First-principles data

## tetragonal Al₂ZnSe₄ [I4̄, tetragonal]
HSE06 results
calculated band-gap energy: 3.36 eV
lab value: band gap = 3.52 eV (at 13 K, by optical spectroscopy, on a single crystal)

## K2NiF4-type CdRb₂Cl₄
DD-r²SCANH with spin-orbit coupling results
calculated band-gap energy: 6.68 eV

## chalcopyrite AlCuS₂
HSE06+D3 results
calculated band-gap energy: 3.14 eV
lab value: band gap = 3.49 eV (chalcopyrite, 300 K, direct, electroreflectance)

## tetragonal BeZnTe₂ [P4̄m2, tetragonal]
r²SCAN+rVV10 results
calculated band-gap energy: 2.02 eV